Simulation summary

## monoclinic Ag5 F12 Fe2 (C2/m)
r2SCAN+U results
B/G: 4.80
longitudinal speed of sound: 3.70 km/s
transverse speed of sound: 1.49 km/s
average elastic wave velocity v$_m$: 1.69 km/s
Debye characteristic temperature: 207 K
minimum lattice thermal conductivity: 0.63 W/m·K

## trigonal C3 Ca2 Mg1 O9 (P31c)
r2SCAN meta-GGA results
B/G: 2.97
longitudinal speed of sound: 6.92 km/s
transverse speed of sound: 3.34 km/s
average elastic wave velocity v$_m$: 3.75 km/s
Debye characteristic temperature: 498 K
minimum lattice thermal conductivity: 1.5 W/m·K

## orthorhombic Lu5 O12 Y3 (I2$_1$2$_1$2$_1$)
r2SCAN meta-GGA results
B/G: 2.22
longitudinal speed of sound: 5.72 km/s
transverse speed of sound: 3.03 km/s
average elastic wave velocity v$_m$: 3.39 km/s
Debye characteristic temperature: 416 K
minimum lattice thermal conductivity: 1.1 W/m·K

## quadruple perovskite LaCu$_3$Ru$_4$O$_{12}$
r2SCAN meta-GGA results
remark: metallic, and in good metals electrons carry most of the heat
B/G: 2.59
longitudinal speed of sound: 6.94 km/s
transverse speed of sound: 3.50 km/s
average elastic wave velocity v$_m$: 3.93 km/s
Debye characteristic temperature: 535 K
minimum lattice thermal conductivity: 1.6 W/m·K
experimental value: Debye temperature 480 K (polycrystal, calorimetric, T³ term of the heat capacity)

## monoclinic Co2 Ni5 (C2/c)
r2SCAN meta-GGA results
remark: metallic, and in good metals electrons carry most of the heat
B/G: 2.46
longitudinal speed of sound: 6.08 km/s
transverse speed of sound: 3.12 km/s
average elastic wave velocity v$_m$: 3.50 km/s
Debye characteristic temperature: 475 K
minimum lattice thermal conductivity: 1.4 W/m·K

## monoclinic Ca1 La5 Y6 (C2/m)
r2SCAN meta-GGA results
remark: metallic, and in good metals electrons carry most of the heat
B/G: 1.55
longitudinal speed of sound: 3.38 km/s
transverse speed of sound: 1.99 km/s
average elastic wave velocity v$_m$: 2.21 km/s
Debye characteristic temperature: 199 K
minimum lattice thermal conductivity: 0.38 W/m·K

## Sr3CuAg (C2/m)
r2SCAN meta-GGA results
remark: metallic, and in good metals electrons carry most of the heat
B/G: 1.81
longitudinal speed of sound: 2.84 km/s
transverse speed of sound: 1.60 km/s
average elastic wave velocity v$_m$: 1.78 km/s
Debye characteristic temperature: 161 K
minimum lattice thermal conductivity: 0.31 W/m·K

## tetragonal In3 Ru1 Y4 (P4/mmm)
r2SCAN meta-GGA results
remark: metallic, and in good metals electrons carry most of the heat
B/G: 2.65
longitudinal speed of sound: 4.00 km/s
transverse speed of sound: 2.01 km/s
average elastic wave velocity v$_m$: 2.25 km/s
Debye characteristic temperature: 230 K
minimum lattice thermal conductivity: 0.53 W/m·K

## Sr2BN2Br (R-3m)
r2SCAN meta-GGA results
B/G: 2.81
longitudinal speed of sound: 4.40 km/s
transverse speed of sound: 2.16 km/s
average elastic wave velocity v$_m$: 2.43 km/s
Debye characteristic temperature: 259 K
minimum lattice thermal conductivity: 0.62 W/m·K

## Sr3In2Ge4 (C2/m)
r2SCAN meta-GGA results
remark: metallic, and in good metals electrons carry most of the heat
B/G: 1.66
longitudinal speed of sound: 3.95 km/s
transverse speed of sound: 2.29 km/s
average elastic wave velocity v$_m$: 2.54 km/s
Debye characteristic temperature: 253 K
minimum lattice thermal conductivity: 0.53 W/m·K

## hexagonal ferric selenite (P6$_3$/m)
r2SCAN+U results
B/G: 1.68
longitudinal speed of sound: 3.70 km/s
transverse speed of sound: 2.13 km/s
average elastic wave velocity v$_m$: 2.37 km/s
Debye characteristic temperature: 290 K
minimum lattice thermal conductivity: 0.75 W/m·K

## orthorhombic Al3 Au2 Hf2 Ir1 Ti1 (Amm2)
r2SCAN meta-GGA results
remark: metallic, and in good metals electrons carry most of the heat
B/G: 2.19
longitudinal speed of sound: 4.72 km/s
transverse speed of sound: 2.51 km/s
average elastic wave velocity v$_m$: 2.81 km/s
Debye characteristic temperature: 323 K
minimum lattice thermal conductivity: 0.81 W/m·K